Na2TaNbO6 (Fm-3m) | MACE-MPA-0 (machine-learned potential) (remark: without LO-TO splitting) | maximum zone-center phonon frequency (no LO-TO splitting) 932 cm^-1
nitratine (sodium nitrate) (R$\bar{3}$c, no. 167), pressure: 4 GPa | LDA (remark: without LO-TO splitting) | maximum zone-center phonon frequency (no LO-TO splitting) 1462 cm^-1 [expt.: NaNO3 (R-3c): highest zone-centre phonon = 1384 cm⁻¹ (powder, film, micro-Raman)]